- cubic double perovskite Ba2NbO6Y, +2% biaxial strain in the (111) plane: GGA-PBEsol (remark: doubtful) static relative permittivity 113.7; vs observed: unstrained Ba2NbO6Y (Fm-3m): static permittivity = 33 (at 1 MHz)
- A15 Cr3Pt in Pm-3n, started as P42/mmc: rVV10 enthalpy of formation 0.03 eV per atom
- trigonal CdCu2O4Sn in P312: MACE-MPA-0 (machine-learned potential) volume 14.6 Å3/atom
- tetragonal Co2CuFe2Ni7 in P-4m2: MS2 magnetic moment per atom 1.20 μB/atom
- hexagonal MoRu in P-6m2: MACE-MPA-0 (machine-learned potential) volume 14.9 Å3/atom
- rhombohedral AgSbSe2 in R-3m: GGA-PBE (remark: doubtful: it includes the strain energy of another functional's geometry) enthalpy of formation -0.16 eV per atom; vs observed: AgSbSe2 (Fm-3m): formation enthalpy = -91 kJ/mol (298 K, EMF)
- α-Fe: GGA-PBEsol elastic stiffness constant C12 172.0 GPa, elastic stiffness constant C44 124.8 GPa, maximum local spin moment 2.111 μB, VRH Poisson's ratio 0.301, longitudinal acoustic velocity (polycrystalline average) 6.477 km s⁻¹, vt (polycrystal) 3.457 km s⁻¹; vs observed: C12 = 140 GPa (α, 298 K), C44 = 116 GPa (α, 298 K), ordered moment = 2.22 μB (bcc, for Fe, polarised neutron diffraction), Poisson's ratio = 0.291 (bcc), longitudinal speed of sound = 5.95 km/s (polycrystal, 295 K), transverse speed of sound = 3230 m/s (from measured elastic properties)
- tetragonal Br2Fe in P42/mnm: r2SCAN meta-GGA (remark: not the ground state) maximum local spin moment 3.491 μB; vs observed: Br2Fe (CdI2 type, P-3m1): ordered moment = 4.4 μB (for Fe, extrapolated to 0 K)
- orthorhombic O9Pb3SnTi2 in Cmmm: r2SCAN meta-GGA calculated bandgap energy 2.73 eV
- monoclinic InNbO2S2 in P21, -1.6% biaxial strain in the (001) plane: GGA-PBEsol calculated Eg (direct) 1.657 eV
- cubic P2W in Pa-3: TPSS density of electronic states g(E) within roughly 0.4 eV on either side of the Fermi level 1.278 states/eV per atom
- rhombohedral CdO6Si2Zn in R3, +3% biaxial strain in the (0001) plane: GGA-PBEsol average electron effective mass 0.28 mₑ
- Na2SnBr3I3 in Fmm2: GGA-PBE volumetric mass density 3.138 g/cm³, average nearest-neighbor distance 2.801 angstrom, unit cell dimension a 10.85 angstrom, lattice parameter b 12.02 angstrom, c-axis length 12.74 angstrom, average nearest-neighbor distance at the 12-coordinate Na site 4.132 angstrom
- orthorhombic Bi2O6Zn in Pmn21, -2.4% uniaxial strain along [010]: GGA-PBE volume 13.9 Å3/atom
- monoclinic GeNbSi3W in Cm, at 4 GPa: r2SCAN meta-GGA unit cell dimension a 8.638 angstrom, lattice parameter b 3.247 angstrom, c-axis length 6.507 angstrom, volumetric mass density 8.503 g/cm³, average nearest-neighbor distance 2.624 angstrom, shortest center-to-vertex distance in the Nb coordination polyhedron 2.658 angstrom
- monoclinic Re4S4SeTe3 in Pm: optB88-vdW density of electronic states g(E) within roughly 0.4 eV on either side of the Fermi level 0.298 states/eV per atom
- B2 NiGa in Pm-3m, on the lattice of NiAl: revTPSS (remark: doubtful) elastic stiffness constant C44 104.4 GPa
- trigonal Mo4SSe3Te4 in P3m1, -1.6% biaxial strain in the (0001) plane: PET-OMat-S+D3(BJ) (machine-learned potential) volume 21.1 Å3/atom
- hexagonal PtRu in P-6m2, -1.5% biaxial strain in the (11-20) plane: PET-OMat-S (machine-learned potential) volume 14.5 Å3/atom
- monoclinic Al6TiW in C2/m, -1.5% uniaxial strain along [010]: GGA-PBEsol volume 15.0 Å3/atom
- cubic Al2Ni in Fm-3m: optB86b-vdW volume 15.1 Å3/atom
- tetragonal O8SiSnZn4 in I-4, -1.5% biaxial strain in the (110) plane: GGA-PBEsol c-axis length 6.642 angstrom, volumetric mass density 5.247 g/cm³, average nearest-neighbor distance 1.830 angstrom, shortest center-to-vertex distance in the Zn coordination polyhedron 1.920 angstrom, longest Zn–neighbour distance in the first coordination sphere 1.993 angstrom, strain perpendicular to the (110) plane 1.531 %
- tetragonal O4ScTa in I-4m2: MACE-MPA-0 (machine-learned potential) (remark: without LO-TO splitting) highest phonon wavenumber at q = 0 (without LO–TO splitting) 643 cm⁻¹
- orthorhombic HgSTeZn in Pmm2, +4.5% shear strain between [100] and [001]: GGA-PBEsol average nearest-neighbor distance 2.491 angstrom, shortest center-to-vertex distance in the S coordination polyhedron 2.391 angstrom, longest S–neighbour distance in the first coordination sphere 2.574 angstrom